Computed values

| Formula | Symmetry | System | Theory | Remark | Highest phonon wavenumber at q = 0 (without LO–TO splitting) [cm-1] | experiment |
|---|---|---|---|---|---|---|
| alpha-bismuth triborate | - | uniaxial strain ε = -0.8% along [001] | GGA-PBEsol | without LO-TO splitting | 1458 | unstrained BiB3O6 (C2): highest zone-centre phonon = 1484 cm⁻¹ (single crystal, 300 K, polarized infrared reflectivity) |
| LiBSiO4 | I-4, No. 82 | - | GGA-PBEsol | without LO-TO splitting | 975 | - |
| KSbCuO3 | Imm2, No. 44 | - | SevenNet-0 (machine-learned potential) | without LO-TO splitting | 505 | - |
| Lu3PbS4 | Pm-3m, No. 221 | - | r²SCAN | without LO-TO splitting | 242 | - |
| MgCdZnTe3 | P3m1, No. 156 | - | GGA-PBE | without LO-TO splitting | 257 | - |
| CuAuBr2 | R-3m, No. 166 | - | PET-OMat-S (machine-learned potential) | without LO-TO splitting | 136 | - |
| L12 Ni3Ge | Pm-3m | - | PET-OMat-S (machine-learned potential) | without LO-TO splitting | 287 | - |
| Th2Si | I4/mcm, No. 140 | - | r²SCAN | without LO-TO splitting | 273 | - |
| zinc-blende boron arsenide | - | - | PET-OMat-S (machine-learned potential) | without LO-TO splitting | 685 | highest zone-centre phonon = 698 cm⁻¹ (zinc blende, single crystal, 294 K, Raman spectroscopy) |
| GaS (gallium(II) sulfide) | - | atomically thin sheet, lattice parameters set to GaSe values | PET-OMat-S+D3(BJ) (machine-learned potential) | without LO-TO splitting | 319 | - |
| ordered W0.5Mo0.5Te2 | P-6m2, No. 187 | biaxially strained by -2.25% in the (0001) plane, cell otherwise fixed | rev-vdW-DF2 | without LO-TO splitting | 286 | - |
| GaB2N3 | Fmm2, No. 42 | - | rVV10 | without LO-TO splitting | 1184 | - |
| ordered In0.5Ga0.5AlO3 | R3, No. 146 | - | MACE-MPA-0 (machine-learned potential) | without LO-TO splitting | 670 | - |
| InGa3Sb4 | Amm2 | - | r²SCAN | without LO-TO splitting | 212 | - |
| alpha-bismuth selenide | - | - | MACE-MPA-0+D3(BJ) (machine-learned potential) | without LO-TO splitting | 189 | highest zone-centre phonon = 173 cm⁻¹ (Raman) |
| PtAl2 (platinum dialuminide) | Fm-3m, No. 225 | lattice parameters set to PtIn2 values | GGA-PBE | without LO-TO splitting | 150 | - |
| hexagonal La2O3 | P-3m1 | - | GGA-PBE | without LO-TO splitting | 427 | highest zone-centre phonon = 408 cm⁻¹ (single crystal, Raman spectroscopy) |
| L12 MgAg3 | - | biaxially strained by +1.5% in the (001) plane, cell otherwise fixed | EAM (force field) | without LO-TO splitting | 260 | - |
| ordered Si1.5Ge0.5C | P3m1, No. 156 | - | PET-MAD-S 1.6 (machine-learned potential) | without LO-TO splitting | 801 | - |
| TaRuCoAl | P4mm | +1.5% biaxial strain in the (001) plane, other dimensions held | PET-OMAD-S (machine-learned potential) | without LO-TO splitting | 368 | - |
| AgCuCl2 | P3m1, No. 156 | under 6 GPa | GGA-PBE | without LO-TO splitting | 317 | - |
| ordered Ga0.5Al0.5Bi | P-4m2, No. 115 | lattice parameters set to GaAlSb2 values | GGA-PBE | without LO-TO splitting | 308 | - |
| NaO4I | I41/a | +2.4% uniaxial strain along [110] | r²SCAN | without LO-TO splitting | 847 | unstrained NaO4I (I41/a): highest zone-centre phonon = 847.3 cm⁻¹ (powder, 293 K, Raman) |
| KMgScN2 | P-4m2, No. 115 | - | GGA-PBEsol | without LO-TO splitting | 505 | - |
| MgCaCl4 | P2/m, No. 10 | - | PBE+D3(BJ) | without LO-TO splitting | 322 | - |
| WMoS4 | P-6m2 | +2.25% biaxial strain in the (0001) plane | optB88-vdW | without LO-TO splitting | 440 | - |
| Cs2PtH3F3 | Fmm2, No. 42 | - | GGA-PBEsol | without LO-TO splitting | 2310 | - |
| YScSi2O7 | C2 | - | r²SCAN | without LO-TO splitting | 1067 | - |
| ordered In0.25Ga0.75Se0.75S0.25 | P3m1, No. 156 | +1.5% axial strain along [0001] at fixed cross-section | PBE+D3(BJ) | without LO-TO splitting | 299 | - |
| Ti2CN | P4/mmm | -0.8% uniaxial strain along [100] | GFN1-xTB (tight binding) | without LO-TO splitting | 498 | - |
| 4H-Ge | P63/mmc | +1.2% biaxial strain in the (0001) plane | GGA-PBE | without LO-TO splitting | 281 | unstrained Ge (Fd-3m): highest zone-centre phonon = 301 cm⁻¹ (Raman spectroscopy) |
| ordered Hf0.5Zr0.25Ti0.25S2 | P2/m, No. 10 | uniaxial strain ε = +4.5% along [010] | PET-OMat-S+D3(BJ) (machine-learned potential) | without LO-TO splitting | 344 | - |